Calculated properties

L10 PtFe / PBEsol (remark: not the ground state) / length of lattice vector a 2.700 Å / c-axis lattice parameter 3.653 Å / density 15.65 g/cc / average nearest-neighbor distance 2.642 Å; vs experiment: a = 2.719, c = 3.722 Å (CuAu type (L1_0), primitive tetragonal cell, c/a = 1.369); PtFe (tetraferroplatinum, P4/mmm): density 15.07 g/cm³
Pd5Si2 (space group C2/c, no. 15), at 2 GPa / r2SCAN / length of lattice vector a 12.85 Å / length of lattice vector b 5.848 Å / c-axis lattice parameter 5.479 Å / density 9.574 g/cc / average nearest-neighbor distance 2.363 Å / shortest Si–neighbor distance in the first coordination shell 2.355 Å
PbCd3Se2S2 (space group P1), Cm order with 54% unlike pairs / PBEsol / length of lattice vector a 4.314 Å / length of lattice vector b 6.992 Å / c-axis lattice parameter 7.781 Å / density 5.931 g/cc / average nearest-neighbor distance 2.595 Å
Nb4ReMo (space group Cmmm, no. 65), at 4.5 GPa / r2SCAN / length of lattice vector a 4.524 Å / length of lattice vector b 9.722 Å / c-axis lattice parameter 4.527 Å / density 10.90 g/cc / average nearest-neighbor distance 2.751 Å / shortest Mo–neighbor distance in the first coordination shell 2.749 Å
C10H10Br4 (space group P2_1/c, no. 14), at 2 GPa / r2SCAN+D3(BJ) / length of lattice vector a 6.525 Å / length of lattice vector b 9.688 Å / c-axis lattice parameter 8.702 Å / density 2.788 g/cc / average nearest-neighbor distance 1.285 Å / shortest Br–neighbor distance in the first coordination shell 1.982 Å; vs experiment: C10H10Br4 (P21/c): a = 6.97, b = 9.88, c = 9.235 Å (single crystal, 298 K, single-crystal X-ray diffraction, on the paper's own axes)
Ti3CoPt2Si3 (space group P3m1, no. 156), +1% biaxial strain in the (0001) plane / r2SCAN / length of lattice vector a 4.037 Å / c-axis lattice parameter 10.49 Å / density 7.591 g/cc / average nearest-neighbor distance 2.470 Å / shortest Co–neighbor distance in the first coordination shell 2.411 Å / longest Co–neighbour distance in the first coordination sphere 2.691 Å
ZrAu3 (space group Pmmn, no. 59), +1.5% biaxial strain in the (010) plane / r2SCAN / length of lattice vector a 4.913 Å / length of lattice vector b 6.028 Å / c-axis lattice parameter 4.989 Å / density 15.33 g/cc / average nearest-neighbor distance 2.889 Å / shortest Au–neighbor distance in the first coordination shell 2.884 Å; vs experiment: ZrAu3 (Pmmn): a = 4.802 Å (polycrystal, X-ray Rietveld refinement, on the paper's own axes)
YLuH2O2S2 (space group Pm, no. 6), +1.2% biaxial strain in the (001) plane / r2SCAN / length of lattice vector a 5.472 Å / length of lattice vector b 3.924 Å / c-axis lattice parameter 6.242 Å / density 4.918 g/cc / average nearest-neighbor distance 1.742 Å / shortest O–neighbor distance in the first coordination shell 0.973 Å
CoFeBi2O8 (space group Cmmm, no. 65) / r2SCAN / length of lattice vector a 6.515 Å / length of lattice vector b 6.532 Å / c-axis lattice parameter 6.569 Å / density 7.851 g/cc / average nearest-neighbor distance 1.928 Å / shortest Bi–neighbor distance in the first coordination shell 2.114 Å
TlCdSbBr6 (space group P312, no. 149) / PBEsol / length of lattice vector a 7.146 Å / c-axis lattice parameter 7.077 Å / density 4.870 g/cc / average nearest-neighbor distance 2.827 Å
Fe2Co2Pd3 (space group R3m, no. 160), +0.8% biaxial strain in the (0001) plane / PBEsol / length of lattice vector a 2.690 Å / c-axis lattice parameter 43.09 Å / density 10.13 g/cc / average nearest-neighbor distance 2.476 Å / shortest Pd–neighbor distance in the first coordination shell 2.592 Å / longest Pd–neighbour distance in the first coordination sphere 2.801 Å
MnCoAsP7 (space group Cc, no. 9) / PBE / length of lattice vector a 5.121 Å / length of lattice vector b 10.54 Å / c-axis lattice parameter 11.37 Å / conventional-cell β 91.80 degrees
SnTe (space group Pnma, no. 62), +0.5% uniaxial strain along [010] / r2SCAN+rVV10 / length of lattice vector a 12.27 Å / length of lattice vector b 4.448 Å / c-axis lattice parameter 4.752 Å / density 6.311 g/cc / average nearest-neighbor distance 2.949 Å / shortest Te–neighbor distance in the first coordination shell 2.949 Å; vs experiment: unstrained SnTe (cubic, Fm-3m): density 6.445 g/cm³ (298 K)
MnNiCl6 (space group P-31m) / r2SCAN+rVV10 / length of lattice vector a 6.002 Å / c-axis lattice parameter 5.746 Å / density 3.023 g/cc / average nearest-neighbor distance 2.286 Å
Hf2ZrTiO8 (space group P-42m, no. 111) / r2SCAN / length of lattice vector a 5.039 Å / c-axis lattice parameter 5.062 Å / density 8.063 g/cc / average nearest-neighbor distance 1.992 Å
HfGeSi2O8 (space group P3, no. 143) / r2SCAN / length of lattice vector a 5.279 Å / c-axis lattice parameter 9.248 Å / density 3.239 g/cc / average nearest-neighbor distance 1.650 Å